Rb3TlO3 in P21/c was studied in r2SCAN+rVV10, where its shear modulus μ equals 10 GPa and its E-modulus equals 27 GPa.

RaTa2O6 in Cmcm was studied in r2SCAN, where its volume equals 14.1 Å3/atom.

Within r2SCAN, Gd2H4S in R-3m is found to have a volume of 12.3 Å3/atom.

Within optB86b-vdW, Pb4Bi in R-3m is found to have a density of 11.12 g cm⁻³, a decomposition energy (negative if stable) of 26 meV atom⁻¹ and a density of states at the Fermi level of 0.54 per eV per atom.

Within TASK, potassium metatitanate in Cmcm is found to have a calculated TASK lowest direct band gap minus fundamental band gap of 0.00 eV.

Within r2SCAN+rVV10, aluminium antimonide in P63/mmc is found to have a volume of 23.1 Å3/atom. In the lab, AlSb (F-43m) shows a volume of 28.86 Å³/atom (diffraction).

Ruddlesden-Popper Ba2ZrO4 in I4/mmm was studied in r2SCANh, where its net magnetic moment μ equals 0.00 μB per atom.

Tm2Ta3Si4 in P21/c was studied in r2SCAN, where its formation enthalpy equals -0.83 eV atom⁻¹.

Ca3Bi2O in Cmcm was studied in HSE06, where its density equals 5.70 g cm⁻³.

Within r2SCAN, the (111) surface of CaYAlSiO6 in Pc (remark: may be polar) is found to have an E_surf of 1.74 J m-2.

Ag2NiMnO4 in P2/c was studied in r2SCAN+U, where its bulk modulus K equals 152 GPa.

Within r2SCAN, strontium lanthanum gallate in P212121 is found to have a net magnetic moment μ of 0.00 μB per atom.

ThRh2Cu in P4/mmm was studied in r2SCAN, where its volume equals 17.0 Å3/atom.

Within r2SCAN, NaHg7(111) in Fm-3m is found to have an E_surf of 0.25 J m-2.

Within HSE06, CdGa4Sb4S in R3m is found to have a net magnetic moment μ of 0.00 μB per atom.

Within HSE06, Ti3SnO8 in Cmmm is found to have a volume of 10.7 Å3/atom.

The (101) surface of Mg4TiN4 in P-1 was studied in r2SCAN, where its E_surf equals 1.68 J m-2.

pseudowollastonite-type strontium metagermanate(100) in C2/c was studied in r2SCAN, where its E_surf equals 0.79 J m-2.

Within Boltzmann equation in r2SCAN, Al4SiC4 in P63mc is found to have a r2SCAN coherence fraction κ_C/(κ_P + κ_C) at 300 K of 1.18 %, a ratio of largest to smallest principal lattice thermal conductivity at 300 K from the phonon Boltzmann equation at the r²SCAN level of 1.60, a r2SCAN BTE phonon thermal conductivity κ_ph in the direction of poorest heat conduction at 300 K of 20.25 W/m·K, a mode-averaged phonon linewidth normalized by frequency at 300 K with the r2SCAN meta-GGA of 0.9 % and a r2SCAN BTE lattice thermal conductivity at 300 K, averaged over x, y and z of 28.31 W/m·K.

double perovskite tricalcium tungstate was studied in r2SCAN+rVV10, where its bulk modulus K equals 136 GPa.

Within r2SCAN, Ti3Ru4Si in R-3m is found to have a volume of 13.9 Å3/atom.

Within r2SCAN, Cu4Zn3Ga in P4/mmm is found to have a shear modulus μ of 42 GPa and an E-modulus of 114 GPa.

Within r2SCAN, Zr2FeGe2 in C2/m is found to have a bandwidth of hyperbolic dispersion of 0.00 eV, a CIELAB chroma C*_ab of 4, a lightness L* of 75, a CIE a* of 0.00, a b* (yellowness/blueness) of 4 and a minimum plasma energy over polarizations of 1.82 eV.

Within rev-vdW-DF2, SrSbO2Cl in Cmcm is found to have a formation enthalpy of -2.26 eV atom⁻¹.